Calculated properties

1. Pr2Mn9Co3P7 (No. 6): DFT (PBE) lattice constant a 9.259 angstrom, b 3.678 angstrom, c lattice constant 9.266 angstrom, lattice angle β of the conventional cell 119.9 degrees
2. Cs2PtC2 (No. 164), uniaxially strained by +1.5% along [0001]: DFT (PBEsol) lattice constant a 5.583 angstrom, c lattice constant 5.276 angstrom, mass density 5.654 g/cm³, mean nearest-neighbour distance 2.222 angstrom, minimum first-shell distance around Cs 3.276 angstrom, distance from cesium to the furthest atom in its first coordination sphere 3.723 angstrom [measured: unstrained Cs2PtC2 (P-3m1): a = 5.63, c = 5.229 Å (diffraction)]
3. MoReS3Se (Pmm2): rev-vdW-DF2 lattice constant a 3.160 angstrom, b 12.50 angstrom, c lattice constant 5.531 angstrom, mass density 6.951 g/cm³, mean nearest-neighbour distance 2.423 angstrom, minimum first-shell distance around Mo 2.396 angstrom
4. TlO4Cl (No. 216): DFT (PBE) lattice constant a 7.784 angstrom, mass density 4.279 g/cm³, mean nearest-neighbour distance 1.768 angstrom, minimum first-shell distance around O 1.468 angstrom, distance from oxygen to the furthest atom in its first coordination sphere 1.468 angstrom [measured: a = 7.72 Å (cubic, high-temperature phase, above 266 C); TlO4Cl (Pnma): density = 4.89 g/cm³ (288 to 298 K)]
5. ordered AlP0.4As0.6 (No. 119): DFT (PBEsol) lattice constant a 3.958 angstrom, c lattice constant 27.96 angstrom, mass density 3.197 g/cm³, mean nearest-neighbour distance 2.412 angstrom, minimum first-shell distance around P 2.389 angstrom, distance from phosphorus to the furthest atom in its first coordination sphere 2.389 angstrom
6. high quartz (silicon(IV) oxide): DFT (PBEsol) lattice constant a 5.080 angstrom, c lattice constant 5.559 angstrom, mass density 2.409 g/cm³, mean nearest-neighbour distance 1.615 angstrom [measured: a = 4.999, c = 5.457 Å (high quartz, high-temperature form), density = 2.52 g/cm³ (high-temperature quartz, high-temperature form)]
7. ordered EuHf0.75Ti0.25O3 (No. 123): PBE+U lattice constant a 4.101 angstrom, c lattice constant 16.32 angstrom
8. VMoN2 (P4/mmm), at 3 GPa: DFT (PBEsol) lattice constant a 2.966 angstrom, c lattice constant 4.176 angstrom, mass density 7.909 g/cm³, mean nearest-neighbour distance 2.088 angstrom, minimum first-shell distance around Mo 2.088 angstrom, distance from molybdenum to the furthest atom in its first coordination sphere 2.097 angstrom
9. MgIn (P4/mmm), +1% biaxial strain in the (110) plane: DFT (PBE) lattice constant a 3.265 angstrom, c lattice constant 4.476 angstrom, mass density 4.843 g/cm³, mean nearest-neighbour distance 3.202 angstrom, minimum first-shell distance around Mg 3.202 angstrom, distance from magnesium to the furthest atom in its first coordination sphere 3.265 angstrom [measured: unstrained MgIn (L1_0 (AuCu type), P4/mmm): a = 3.24, c = 4.38 Å]
10. Cu2SiO4 (No. 141): DFT (PBEsol) lattice constant a 5.396 angstrom, c lattice constant 10.15 angstrom, mass density 4.926 g/cm³, mean nearest-neighbour distance 1.727 angstrom, minimum first-shell distance around O 1.648 angstrom, distance from oxygen to the furthest atom in its first coordination sphere 1.648 angstrom
11. Nd3Co3Bi4 (No. 220): DFT (PBE) lattice constant a 9.892 angstrom
12. stannite-type Cu2HgGeS4, uniaxially strained by +2.25% along [110]: DFT (r2SCAN) lattice constant a 5.574 angstrom, c lattice constant 10.33 angstrom, mass density 5.471 g/cm³, mean nearest-neighbour distance 2.307 angstrom, minimum first-shell distance around Ge 2.253 angstrom, distance from germanium to the furthest atom in its first coordination sphere 2.259 angstrom [measured: unstrained Cu2HgGeS4 (I-42m): a = 5.487, c = 10.542 Å (diffraction); unstrained Cu2HgGeS4 (stannite, I-42m): density = 5.53 g/cm³ (300 K, X-ray)]
13. ordered W0.25Mo0.75O3 (No. 6), +1.2% isotropic strain within the (001) plane: rVV10 lattice constant a 3.953 angstrom, b 3.776 angstrom, c lattice constant 13.90 angstrom, mass density 5.310 g/cm³, mean nearest-neighbour distance 1.787 angstrom, minimum first-shell distance around Mo 1.689 angstrom
14. Ba2ZrTiO6 (Pmm2), at 6 GPa: DFT (PBEsol) lattice constant a 4.058 angstrom, b 8.029 angstrom, c lattice constant 4.095 angstrom, mass density 6.343 g/cm³, mean nearest-neighbour distance 2.124 angstrom, minimum first-shell distance around Ba 2.789 angstrom
15. PdNiGe2 (No. 26), uniaxially strained by -0.75% along [010]: DFT (PBEsol) lattice constant a 3.472 angstrom, b 5.964 angstrom, c lattice constant 5.568 angstrom, mass density 8.942 g/cm³, mean nearest-neighbour distance 2.390 angstrom, minimum first-shell distance around Ge 2.364 angstrom
16. Ge11Si (No. 8): DFT (PBEsol) lattice constant a 17.39 angstrom, b 4.013 angstrom, c lattice constant 8.025 angstrom, mass density 5.040 g/cm³, mean nearest-neighbour distance 2.442 angstrom, lattice angle β of the conventional cell 103.3 degrees
17. calcium hydride bromide (CaHBr) (No. 129), -1% isotropic strain within the (001) plane: PBE+D3(BJ) lattice constant a 3.786 angstrom, c lattice constant 7.921 angstrom, mass density 3.539 g/cm³, mean nearest-neighbour distance 2.521 angstrom, minimum first-shell distance around Ca 2.287 angstrom, distance from calcium to the furthest atom in its first coordination sphere 2.287 angstrom [measured: unstrained CaHBr (PbFCl type, P4/nmm): a = 3.858, c = 7.911 Å, density = 3.41 g/cm³]
18. AlB7N8 (Cmm2), -2% uniaxial strain along [001]: PBE+D3(BJ) lattice constant a 5.222 angstrom, b 12.93 angstrom, c lattice constant 4.389 angstrom, mass density 2.406 g/cm³, mean nearest-neighbour distance 1.453 angstrom, minimum first-shell distance around N 1.381 angstrom
19. MoSi2-type Au2Al, under 8 GPa pressure: DFT (PBEsol) lattice constant a 3.269 angstrom, c lattice constant 8.644 angstrom, mass density 15.13 g/cm³, mean nearest-neighbour distance 2.680 angstrom, minimum first-shell distance around Al 2.680 angstrom, distance from aluminum to the furthest atom in its first coordination sphere 3.269 angstrom
20. SiPCl (No. 46), under 1 GPa pressure: PBE+D3(BJ) lattice constant a 5.557 angstrom, b 9.219 angstrom, c lattice constant 5.493 angstrom, mass density 2.231 g/cm³, mean nearest-neighbour distance 2.199 angstrom, average distance from the P site to its 2 nearest neighbors 2.136 angstrom
21. Rb2KNiF5 (No. 127): PBE+U lattice constant a 7.416 angstrom, c lattice constant 6.510 angstrom
22. ZrNbMo2N4 (No. 10), +0.75% isotropic strain within the (001) plane: DFT (PBEsol) lattice constant a 5.062 angstrom, b 2.920 angstrom, c lattice constant 5.746 angstrom, mass density 8.448 g/cm³, mean nearest-neighbour distance 2.188 angstrom, minimum first-shell distance around N 2.157 angstrom
23. ordered PbHf0.5Zr0.5O3 (No. 123), under 12 GPa pressure: DFT (LDA) lattice constant a 4.019 angstrom, c lattice constant 8.040 angstrom, mass density 9.975 g/cm³, mean nearest-neighbour distance 2.171 angstrom, minimum first-shell distance around Zr 2.009 angstrom, distance from zirconium to the furthest atom in its first coordination sphere 2.022 angstrom
24. PbHgS2 (No. 166), under 6 GPa pressure: DFT (LDA) lattice constant a 3.920 angstrom, c lattice constant 18.66 angstrom, mass density 9.471 g/cm³, mean nearest-neighbour distance 2.710 angstrom, minimum first-shell distance around Pb 2.823 angstrom, distance from lead to the furthest atom in its first coordination sphere 2.823 angstrom
25. PtNi3SiGe3 (No. 6), uniaxially strained by -2.4% along [001]: DFT (PBE) lattice constant a 5.454 angstrom, b 3.556 angstrom, c lattice constant 5.792 angstrom, mass density 9.122 g/cm³, mean nearest-neighbour distance 2.376 angstrom, minimum first-shell distance around Pt 2.456 angstrom
26. Sr2PbTiO6 (No. 123): DFT (PBEsol) lattice constant a 5.719 angstrom, c lattice constant 4.091 angstrom, mass density 6.531 g/cm³, mean nearest-neighbour distance 2.146 angstrom, shortest Pb–X distance (X any atom) 2.046 angstrom
27. ordered CdS0.25Se0.25Te0.5 (No. 156), P3m1 chemical order, 40% hetero-pairs: DFT (PBE) lattice constant a 4.484 angstrom, c lattice constant 14.69 angstrom, mass density 5.296 g/cm³, mean nearest-neighbour distance 2.690 angstrom
28. Zr3Ge3N8 (No. 5), -1% isotropic strain within the (100) plane: DFT (r2SCAN) lattice constant a 9.672 angstrom, b 7.481 angstrom, c lattice constant 6.724 angstrom, mass density 5.636 g/cm³, mean nearest-neighbour distance 1.887 angstrom, minimum first-shell distance around Zr 2.016 angstrom
29. CaCu3Zn2 (No. 65), -2% isotropic strain within the (010) plane: DFT (PBE) lattice constant a 5.151 angstrom, b 9.099 angstrom, c lattice constant 4.048 angstrom, mass density 6.327 g/cm³, mean nearest-neighbour distance 2.595 angstrom, minimum first-shell distance around Cu 2.516 angstrom
30. Gd2Cu6P5 (I4/mmm): PBE+U lattice constant a 3.831 angstrom, c lattice constant 27.63 angstrom
31. Ce2ZrO6 (Immm), +1.5% biaxial strain in the (100) plane: DFT (PBE) lattice constant a 3.746 angstrom, b 5.430 angstrom, c lattice constant 11.47 angstrom, mass density 6.652 g/cm³, mean nearest-neighbour distance 2.279 angstrom, minimum first-shell distance around Ce 2.339 angstrom
32. HfV2H4 (No. 88): DFT (PBE) lattice constant a 5.416 angstrom, c lattice constant 7.831 angstrom, mass density 8.223 g/cm³, mean nearest-neighbour distance 1.831 angstrom, minimum first-shell distance around Hf 2.032 angstrom, distance from hafnium to the furthest atom in its first coordination sphere 2.045 angstrom